First-principles data

When Cu$_{3}$TiTa$_{3}$O$_{11}$ [R-3c] is calculated with r²SCAN+U, the modulus of rigidity is 48 GPa and the tensile modulus is 134 GPa. We ran DFT-r2SCAN on GdNiO3 [Pnma] (remark: the magnetic order is undecided) and found that its total magnetic moment per atom is 1.60 Bohr magnetons per atom. As measured, it has a saturation moment per atom of 1.5 μB (powder, in a saturating field, 2 K, magnetization to 14 T).